{"formula": "ZrPt2SSe5", "sg": "Cm", "xc": "r2SCAN+rVV10", "mean atomic volume [A^3/atom]": 22.3}
{"formula": "Sc₄As₃Te", "sg": "Cmmm", "xc": "PET-MAD-S 1.6 (machine-learned potential)", "mean atomic volume [A^3/atom]": 21.7}
{"formula": "Pb₃SnS₄", "sg": "R3̄m", "case": "at 4 GPa", "xc": "DFT (LDA)", "mean atomic volume [A^3/atom]": 22.8}
{"formula": "L12 TaRh₃", "sg": "Pm3̄m", "case": "+1.2% uniaxial strain along [001]", "xc": "HISS+SOC", "mean atomic volume [A^3/atom]": 14.2, "lab value": "unstrained TaRh3 (Pm-3m): volume 14.38 Å³/atom (diffraction)"}
{"formula": "Zn₃V₂O₈ (zinc orthovanadate)", "sg": "P1̄", "case": "at 15 GPa", "xc": "Hartree-Fock", "mean atomic volume [A^3/atom]": 10.8}
{"formula": "Sc₄SbS₄", "sg": "I4/m", "xc": "SCAN", "mean atomic volume [A^3/atom]": 21.2}
{"formula": "HfZn₃", "sg": "Pm3̄m", "xc": "SCAN", "mean atomic volume [A^3/atom]": 15.6}
{"formula": "Y₂PtTe", "sg": "R3m", "xc": "DFT (r2SCAN)", "mean atomic volume [A^3/atom]": 27.4}
{"formula": "Ga₂AlB₃N₂As₄", "sg": "Cm", "xc": "DFT-PBEsol", "mean atomic volume [A^3/atom]": 14.5}
{"formula": "Ba₂Pt₂SnSbGe₄", "sg": "Amm2", "xc": "DFT (r2SCAN)", "mean atomic volume [A^3/atom]": 23.6}
{"formula": "MgZnGe₂As₄", "sg": "Pc", "xc": "PBEsol+D3(BJ)", "mean atomic volume [A^3/atom]": 23.4}
{"formula": "Zr₄O", "sg": "Pm3̄m", "xc": "rev-vdW-DF2", "mean atomic volume [A^3/atom]": 18.5}
{"formula": "MoVS₂Se₂", "sg": "P3m1", "xc": "DFT (LDA)", "mean atomic volume [A^3/atom]": 17.7}
{"formula": "alpha-Ga2O3", "sg": "R-3c", "case": "-1.2% biaxial strain in the (10-10) plane", "xc": "DFT-PBEsol", "mean atomic volume [A^3/atom]": 9.6, "lab value": "unstrained Ga2O3 (C2/m): volume 10.44 Å³/atom (273 K, diffraction)"}
{"formula": "CsKAuP", "sg": "P2₁/m", "case": "at 2 GPa", "xc": "PET-OMAD-S (machine-learned potential)", "mean atomic volume [A^3/atom]": 27.9}
{"formula": "Ta₂IrCo₅", "sg": "Amm2", "xc": "rev-vdW-DF2", "mean atomic volume [A^3/atom]": 12.4}
{"formula": "VMoF6", "sg": "R-3", "case": "+2.25% uniaxial strain along [11-20]", "xc": "MACE-MPA-0 (machine-learned potential)", "mean atomic volume [A^3/atom]": 14.5}
{"formula": "Mg₃HgS₂Te₂", "sg": "P3m1", "xc": "hybrid DFT (HSE06)", "mean atomic volume [A^3/atom]": 28.4}
{"formula": "Sr₂PdPtP₂", "sg": "Pc", "xc": "r2SCAN+D3(BJ)-ATM", "mean atomic volume [A^3/atom]": 21.3}
{"formula": "CdTl4Sb4Se", "sg": "R3m", "xc": "HSE12s", "mean atomic volume [A^3/atom]": 35.5}
{"formula": "Au₃Zn", "sg": "P4/mmm", "xc": "DFT-PBEsol", "mean atomic volume [A^3/atom]": 16.1, "lab value": "Au3Zn (Cmce): volume 16.26 Å³/atom (diffraction)"}
{"formula": "CaAg₄Sb₂", "sg": "R3̄m", "xc": "DFT (r2SCAN)", "mean atomic volume [A^3/atom]": 22.4}
{"formula": "AgCuTlInSe₄", "sg": "I4̄", "xc": "DFT (LDA)", "mean atomic volume [A^3/atom]": 25.6}
{"formula": "CaAgZnSi2", "sg": "I-4m2", "xc": "MACE-MPA-0 (machine-learned potential)", "mean atomic volume [A^3/atom]": 18.7}